DFT results

Cu (space group Fm-3m); PBE; volume 12 Å³/atom [experiment: volume 11.79 Å³/atom (293 K, diffraction)]
fcc Pd; MEAM (force field); Hill-averaged shear modulus GH 49.75 GPa; VRH Young's modulus 137.6 GPa; C11 234.7 GPa; C12 176.8 GPa; C44 71.52 GPa; Hill-averaged Poisson ratio 0.383 [experiment: shear modulus 44.1 GPa (polycrystal, 293 K), Young's modulus 121 GPa (isotropic mean value), C11 222.13 GPa (single crystal, 293 K, ultrasonic), C12 176 GPa (cubic, single crystal), C44 72 GPa (cubic, single crystal, 298 K, adiabatic), Poisson's ratio 0.393 (polycrystal, 291 K, cast)]
HfTa2NbC4 (space group Cmmm), uniaxial [100] strain of +3%; PBE; distance from Hf to its farthest first-shell neighbor 2.299 Å; mean transverse normal strain -0.699 %
Ba3Al3SiGe2 (space group R32); PBE; formation energy per atom -0.5 eV per atom
cubic PbTiO3, input space group Pmmm, No. 47; BLYP; calculated direct gap Eg,dir 1.677 eV
ZrCo6Tl6 (space group Immm); PBE; volume 18 Å³/atom
TiSSe (space group P-3m1); PBE+D3(BJ); C33 60.13 GPa; C44 21.79 GPa
Ta5WN6 (space group P-31m); PBE; density 15.03 g/cm³; average nearest-neighbor distance 2.230 Å; unit cell dimension a 5.036 Å; unit-cell edge length c 5.896 Å; mean distance d_avg of the 6 nearest atoms from the W site 2.227 Å